DFT results

MgAl2SeS3 (Cm, monoclinic) | DFT (PBEsol) | average volume per atom: 22 Å³ per atom
vanadium telluride V3Te2 (Fmmm, orthorhombic) | r2SCAN+D3(BJ) | average volume per atom: 19 Å³ per atom
yttrium bismuth niobium oxide YBiNb2O8 (I-4, tetragonal) | DFT (r2SCAN) | average volume per atom: 13 Å³ per atom
TiPdNiAu intermetallic (I-4m2, tetragonal) | r2SCAN+rVV10 | average volume per atom: 14 Å³ per atom
BaSr3Ca4Sn4 intermetallic (Pm, monoclinic) | DFT (r2SCAN) | average volume per atom: 36 Å³ per atom
RbGeVCl6 (P312, trigonal) | DFT (r2SCAN) | average volume per atom: 30 Å³ per atom
Sn2SiGeN4 (Cm) | DFT (r2SCAN) | average volume per atom: 13 Å³ per atom
cubic BaTiO3 (Pm-3m, cubic) | SevenNet-0 (machine-learned potential) | average volume per atom: 13 Å³ per atom [experiment: volume 12.89 Å³/atom (diffraction)]
Mg8Ag2In intermetallic (Imm2, orthorhombic) | MACE-MPA-0 (machine-learned potential) | average volume per atom: 22 Å³ per atom
cadmium hafnium tin oxide Cd4HfSn3O12 (P-1, triclinic) | SevenNet-0 (machine-learned potential) | average volume per atom: 13 Å³ per atom
CaGa4 intermetallic (Fmmm, orthorhombic) | DFT (PBEsol) | average volume per atom: 20 Å³ per atom
LaVOSe2 (C2/m) | DFT (PBEsol) | average volume per atom: 19 Å³ per atom [experiment: volume 19.20 Å³/atom (293 K, diffraction)]
yttrium gallium selenide Y3GaSe2 (Immm, orthorhombic) | DFT (PBEsol) | average volume per atom: 24 Å³ per atom
Ca4Pt2Pd (R-3m) | SevenNet-0 (machine-learned potential) | average volume per atom: 25 Å³ per atom
Mn2Ga intermetallic (I4/mmm, tetragonal) | DFT (r2SCAN) | average volume per atom: 11 Å³ per atom
uranium copper antimonide UCuSb2 (P4/nmm, tetragonal) | DFT (PBEsol) | average volume per atom: 21 Å³ per atom